| compound | symmetry | case | theory | calculated band gap [eV] | lab value |
|---|---|---|---|---|---|
| Ga5As4Sb(11-20) | R3m | d_slab = 4.1 Å | DFT (PBEsol) | 1.5 | - |
| SnGeSiN4(010) | P21/m | d_slab = 6.2 Å | HSE06@PBE | 1.8 | - |
| Ge3P4 | P63/m | - | DFT (PBE) | 0.0 | - |
| vacancy-ordered double perovskite cesium platinum iodide(111) | - | d_slab = 19.5 Å | HSE06@PBE | 1.4 | bulk Cs2PtI6 (Fm-3m): optical gap 1.3 eV (powder, UV-vis-NIR with integrating sphere) |